Simulation summary

When CZTSe [I4̄2m] is calculated with r2SCAN meta-GGA, the lowest optical-branch frequency at the BZ center (negative for an imaginary mode) is 59.15 cm⁻¹.
We ran HSE06@PBE on Be₄I₅Br₃ [P1] ((001) biaxial strain, ε = -1.5%) and found that its calculated direct band gap is 5.311 eV.
When orthorhombic tridymite (silicon dioxide) [C222₁] (ε = +4.5% along [010], all other strain components zero) is calculated with r2SCAN meta-GGA, the calculated direct band gap is 6.171 eV. In the lab, unstrained SiO2 (P42/mnm) shows an optical gap of 8.75 eV (single crystal, 290 K, optical absorption threshold).
We ran PBE0@PBE on hexagonal zinc telluride [P6₃mc] and found that its calculated band gap is 2.67 eV. Experiment gives ZnTe (P63mc) a band gap of 2.3 eV (nanostructure, micro-photoluminescence of single nanowires at room temperature).
When Pt₃S₂Se₄ [C2/m] ((001) biaxial strain, ε = -0.8%) is calculated with PET-MAD-S 1.6+D3(BJ) (machine-learned potential) (remark: doubtful: it relaxed to a cell whose proportions differ from the given one's by over 8%), the lowest optical-branch frequency at the BZ center (negative for an imaginary mode) is 88.17 cm⁻¹.
We ran PET-MAD-S 1.6 (machine-learned potential) on B2 MgSc [Pm3̄m] (+1% strain applied along the [110] axis) and found that its mean atomic volume is 23.5 Å³ per atom.
When TaNbRu₆ [P4/mmm] is calculated with PET-MAD-S 1.6 (machine-learned potential), the second-order elastic constant C44 is 148.6 GPa, the VRH Poisson's ratio is 0.341, the longitudinal sound velocity v_l (polycrystalline) is 5.322 km s⁻¹, the S-wave velocity of the polycrystalline material is 2.617 km s⁻¹ and the Debye temperature derived from elastic moduli is 358.3 K.
When W₃MoS₁₂ [P4/mmm] is calculated with DFT (PBEsol) (remark: doubtful), the DOS within ~0.4 eV of E_F is 0.599 states/eV per atom.
We ran DFT (PBE) on In₃GaSbP₃ [R3m] ((0001) biaxial strain, ε = -0.5%) (remark: without LO-TO splitting) and found that its highest phonon wavenumber at q = 0 (without LO–TO splitting) is 297 cm⁻¹.
We ran DFT (PBE) on CoNi₂Si₆ [P3̄m1] and found that its DOS within ~0.2 eV of E_F is 0.206 states/eV per atom.
When Fe15Co [Pm-3m] (-1% uniaxial strain along [001]) is calculated with DFT (PBEsol), the magnetization M is 2.22 Bohr magnetons per atom.
We ran DFT (PBEsol) on L21 VFe₂Al (remark: without LO-TO splitting) and found that its highest phonon wavenumber at q = 0 (without LO–TO splitting) is 389 cm⁻¹.
When ilmenite-type calcium tin oxide (6 GPa) is calculated with DFT (PBEsol), the electron effective mass m* is 0.38 m₀.
We ran SevenNet-l3i5 (machine-learned potential) on tetragonal BTO (+1.2% strain applied along the [110] axis) and found that its mean atomic volume is 13.5 Å³ per atom. As measured, unstrained BaTiO3 (P4mm) has a volume of 12.85 Å³/atom (diffraction).
When 4H-germanium ((0001) biaxial strain, ε = -4.5%) is calculated with GFN1-xTB (tight binding), the lowest optical-branch frequency at the BZ center (negative for an imaginary mode) is 28.28 cm⁻¹.
When WMoSe₄ [P6̄m2] (-0.75% strain applied along the [0001] axis) is calculated with GFN1-xTB (tight binding), the lowest optical-branch frequency at the BZ center (negative for an imaginary mode) is 21.90 cm⁻¹.
We ran PET-OMAD-S (machine-learned potential) on AuAgIn₆ [R3̄m] (remark: without LO-TO splitting) and found that its highest phonon wavenumber at q = 0 (without LO–TO splitting) is 115 cm⁻¹.
We ran SevenNet-l3i5 (machine-learned potential) on Hf₂ZrTiO₈ [I4̄] and found that its mean atomic volume is 11.2 Å³ per atom.
We ran DFT-LDA on Sb4Se3Te3 [Pmn21] (+1% biaxial strain in the (010) plane) (remark: doubtful: the gap is so narrow that the bands may be inverted) and found that its m_h* (harmonic average over directions) is 0.620 m₀.
When HZO [Cmmm] is calculated with DFT (PBE) (remark: doubtful), the electron effective mass m* is 0.89 m₀.
When SnGe₄Te₅ [Cm] (+1.2% strain applied along the [100] axis) is calculated with DFT (PBEsol), the unit cell dimension a is 7.529 angstrom, the lattice parameter b is 4.206 angstrom, the unit-cell edge length c is 17.36 angstrom, the theoretical density is 6.376 g/cm3, the average nearest-neighbor distance is 2.848 angstrom and the minimum distance from Te to its nearest neighbors is 2.819 angstrom.
When InGa₅As₃Sb₃ [Cm] is calculated with DFT (PBE) (remark: doubtful: it includes the strain energy of another functional's geometry), the heat of formation is -0.20 eV atom⁻¹.
We ran r2SCAN meta-GGA on clinopyroxene magnesium metagermanate (ε = +3.6% along [001], all other strain components zero) and found that its calculated direct band gap is 3.267 eV. Experiment gives unstrained MgGeO3 (Pbca) an optical gap of 5.68 eV (polycrystal, 295 K, diffuse reflectance).
We ran DFT (PBEsol) on rutile titania [P4₂/mnm] and found that its unit cell dimension a is 4.598 angstrom, its unit-cell edge length c is 2.947 angstrom, its theoretical density is 4.257 g/cm3, its average nearest-neighbor distance is 1.947 angstrom, its minimum distance from O to its nearest neighbors is 1.947 angstrom and its maximum first-shell bond length around oxygen is 1.979 angstrom. Experimentally, it has a = 4.58 Å (rutile) and a density of 4.24 g/cm³ (rutile, specific gravity).